DFT results

- L12 Ni3Sn, +1% biaxial strain parallel to (001): HSE06 computed bandgap 0.00 eV [measured: unstrained Ni3Sn (P63/mmc): band gap = 0 eV (a metal, no gap)]
- TaCuGa2 in P4/mmm: HSE12 computed bandgap 0.00 eV
- monoclinic C8H20AuF6N4P in C2/m, #12, at 1 GPa: r2SCAN+rVV10 computed bandgap 3.70 eV
- V2RhPt in Cmmm: HSE06 computed bandgap 0.00 eV
- monoclinic Co7 Pd3 in C2/m, #12: HSE03 computed bandgap 0.00 eV
- tetragonal Fe3 N2 in I4/mmm, #139, collinear AFM, moments changing sign from one (100) plane to the next: vdW-DF computed bandgap 0.00 eV
- monoclinic Ag2 Al2 S3 Te1 in C2, #5, ε = +1.6% along [001], all other strain components zero: HSE06 computed bandgap 2.60 eV
- orthorhombic Al5 Fe1 Mn2 in Amm2, #38: r²SCAN computed bandgap 0.00 eV
- Cr3Si in Pm-3n, +2% biaxial strain in the (001) plane: GGA-PBEsol computed bandgap 0.00 eV [measured: unstrained Cr3Si (A15, Pm-3n): band gap = 0 eV (metallic, no gap)]
- trigonal Ni2 Pt1 Ru6 in P-3m1, #164: r²SCAN computed bandgap 0.00 eV
- orthorhombic Au4 Li3 in Immm, #71: HSEsol computed bandgap 0.00 eV
- orthorhombic Na2 Pd1 S2 in Cmc2_1, #36: HSE06 computed bandgap 2.08 eV